Simulation summary

MoSSe [P-6m2], -0.5% uniaxial strain along [11-20]; optB88-vdW; calculated minimum direct band gap: 1.022 eV
GaB4As5 [Imm2], under an applied pressure of 0.5 GPa; GGA-PBEsol; a-axis lattice constant: 3.475 angstrom; cell parameter along the b axis: 17.53 angstrom; unit cell dimension c: 4.957 angstrom; crystallographic density D_x: 5.361 g/cm³; average nearest-neighbor distance: 2.105 angstrom
ferrite (Fe); AM05; average volume per atom: 10.8 A^3/atom [experiment: volume 11.77 Å³/atom (300 K, diffraction)]
GaInO3 [Cm], +3% (100) biaxial strain, out-of-plane dimension fixed; MACE-MPA-0 (machine-learned potential); ΔE vs. the undeformed cell: 20.86 meV/atom; half-trace of the in-plane stress tensor (compression negative): 8.282 GPa
SnAgNaCdSe4 [C2], under an applied pressure of 2 GPa; r2SCAN meta-GGA (remark: doubtful); directional harmonic mean hole mass ⟨1/m_h*⟩⁻¹: 0.690 m₀
L10 GaMn [P4/mmm]; GGA-PBE (remark: not the ground state); electronic density of states near the Fermi level (within about 0.4 eV): 1.325 states/eV per atom; largest on-site spin moment: 2.046 μ_B
RhCrGe [Ima2]; GGA-PBE; largest on-site spin moment: 3.120 μ_B
Hf2SrBaO6 [P4/mmm], -1.5% (001) biaxial strain; GGA-PBE; calculated minimum direct band gap: 3.728 eV
SiC [C2]; rSCAN (remark: doubtful: it includes the strain energy of another functional's geometry); formation energy per atom: 0.46 eV atom⁻¹ [experiment: SiC (cubic, beta, F-43m): formation enthalpy -65.3 kJ/mol (298.15 K)]
CdI2-type HfSe2; HSE06 hybrid DFT; calculated electronic band gap: 0.93 eV [experiment: band gap 1.31 eV (20 K, transmittance and thermoreflectance)]
MoWS3Se [P3m1], -1% (0001) biaxial strain; optB88-vdW; calculated electronic band gap: 0.91 eV
AlGaIn2O6 [P-6m2], -0.75% (0001) biaxial strain; r2SCAN meta-GGA; m_e*: 0.27 m₀
Sr2CoAg [P4/mmm]; r2SCAN meta-GGA; electronic density of states near the Fermi level (within about 0.2 eV): 0.635 states/eV per atom; Fermi-surface average of v_F: 3.469 10⁵ m/s; spin polarization near the Fermi level: -39.65 %; largest on-site spin moment: 1.629 μ_B
In4Ag [P-6m2]; GGA-PBEsol; calculated electronic band gap: 0.00 eV
In2AlSb3 [C2221]; PET-OMat-S (machine-learned potential); average volume per atom: 34.2 A^3/atom
ZnAl2SiO6 [P-3m1], at 1.5 GPa; DFT-LDA; calculated minimum direct band gap: 0.648 eV
Mo2W2S3Se5 [P3m1], +0.75% (0001) biaxial strain; PBE+D3(BJ); average volume per atom: 19.0 A^3/atom
beta-NaS [P63/mmc]; PBE+D3; m_e*: 0.49 m₀
TaTl3Se4 [I-43m], using the Tl3VSe4 cell parameters; GGA-PBEsol; m_e*: 0.59 m₀
Sn [P63/mmc]; DFT-LDA; modulus of rigidity (Hill average): 27.83 GPa; Young's modulus (Voigt–Reuss–Hill average): 69.47 GPa; C11: 85.79 GPa; C12: 29.13 GPa; C13: 21.85 GPa; C33: 96.79 GPa [experiment: Sn (I41/amd): shear modulus 17.2 GPa; Sn (β (tetragonal), I41/amd): Young's modulus 44 GPa]
ZnMg5 [P2/m]; GGA-PBEsol (remark: doubtful); electronic density of states near the Fermi level (within about 0.4 eV): 0.348 states/eV per atom
Li2As3 [C2/m]; LAK; calculated electronic band gap: 0.99 eV
NiPdCoFe [Pmmm], uniaxial [010] strain of -1.5%; GGA-PBEsol; average volume per atom: 11.8 A^3/atom
TiS2 [P-3m1]; DFT-LDA; average volume per atom: 17.3 A^3/atom [experiment: volume 19.14 Å³/atom (diffraction)]